At the PET-MAD-S 1.6 (machine-learned potential) level, monoclinic In2AlGa5P6Bi2 (Pm, #6) shows a frequency of the lowest Γ-point optical mode (negative values denote imaginary frequencies) of 30.08 cm^-1. At the MACE-MPA-0 (machine-learned potential) level, trigonal LaYAl2O6 (P-3m1, #164) shows a frequency of the lowest Γ-point optical mode (negative values denote imaginary frequencies) of 98.59 cm^-1. When BaFBr (P4/nmm) is measured, the refractive index is 1.724 (powder, at 589 nm, along c, grain immersion in white light). At the DFT (PBEsol) level, matlockite-type BaFBr (P4/nmm, #129) shows a frequency of the lowest Γ-point optical mode (negative values denote imaginary frequencies) of 73.27 cm^-1, an orientationally averaged electronic relative permittivity εr,∞ of 3.360, a polarization-averaged long-wavelength refractive index of 1.833 and an extraordinary minus ordinary refractive index of -0.024. At the MACE-MPA-0 (machine-learned potential) level, SnAsO4 (I-4m2) shows a frequency of the lowest Γ-point optical mode (negative values denote imaginary frequencies) of -44.96 cm^-1. At the SevenNet-0 (machine-learned potential) level, orthorhombic TlNbF8 (Amm2, #38) shows a frequency of the lowest Γ-point optical mode (negative values denote imaginary frequencies) of 23.96 cm^-1. According to rVV10, Al4Te2SeS (R3m) has a frequency of the lowest Γ-point optical mode (negative values denote imaginary frequencies) of 21.92 cm^-1. At the SevenNet-0 (machine-learned potential) level, monoclinic Pb2Sn2S3Te (Cm, #8) shows a frequency of the lowest Γ-point optical mode (negative values denote imaginary frequencies) of -65.36 cm^-1. According to SevenNet-0 (machine-learned potential), tetragonal Cs2GaH4F (P4/mmm, #123) has a frequency of the lowest Γ-point optical mode (negative values denote imaginary frequencies) of -291.6 cm^-1. According to PET-OMat-S (machine-learned potential), MgIn2SnN4 (I-42m) has a frequency of the lowest Γ-point optical mode (negative values denote imaginary frequencies) of 131.1 cm^-1. According to SevenNet-0 (machine-learned potential), VCo3Se6 (R-3) has a frequency of the lowest Γ-point optical mode (negative values denote imaginary frequencies) of 81.81 cm^-1. According to PET-OMat-S (machine-learned potential), orthorhombic Zr2Co4MgZn (Amm2, #38) has a frequency of the lowest Γ-point optical mode (negative values denote imaginary frequencies) of 122.6 cm^-1. At the DFT (PBEsol) level, tetragonal Fe2PtAl3 (P4/mmm, #123) shows a frequency of the lowest Γ-point optical mode (negative values denote imaginary frequencies) of 109.5 cm^-1. At the DFT (PBEsol) level, CdWN2 (P63/mmc) shows a frequency of the lowest Γ-point optical mode (negative values denote imaginary frequencies) of 29.95 cm^-1. According to rVV10, triclinic C14H16Cu2N8S4 (P-1, #2) has a frequency of the lowest Γ-point optical mode (negative values denote imaginary frequencies) of 51.67 cm^-1. According to SG4, Mg2SnSe4 (I-42m) has a frequency of the lowest Γ-point optical mode (negative values denote imaginary frequencies) of 63.56 cm^-1, an orientationally averaged electronic relative permittivity εr,∞ of 5.973 and a polarization-averaged long-wavelength refractive index of 2.444. According to PET-OMat-S (machine-learned potential), Ni6AgAl2 (Fmmm) has a frequency of the lowest Γ-point optical mode (negative values denote imaginary frequencies) of 99.98 cm^-1.